Calculated properties

1. tetragonal PbI2 in P4/nmm: rev-vdW-DF2 atomic volume 38.4 A^3/atom [observed: PbI2 (R-3m): volume = 41.84 Å³/atom (diffraction)]
2. cubic Mg3NCl3 in Pm-3m: r2SCAN+rVV10 atomic volume 16.5 A^3/atom
3. KTaTe2 in P63/mmc: HSE06+D3 atomic volume 25.8 A^3/atom
4. ThCr2Si2-type SrCo2Si2: r²SCAN atomic volume 16.5 A^3/atom
5. GeSb in Fm-3m: r²SCAN atomic volume 24.0 A^3/atom
6. SrZnAsP in P21/m: r2SCAN+rVV10 atomic volume 21.7 A^3/atom
7. rhombohedral LiAsTe2 in R-3m: r2SCAN+rVV10 atomic volume 25.3 A^3/atom
8. monoclinic Li2Ge2Te3 in Cm: r²SCAN atomic volume 26.2 A^3/atom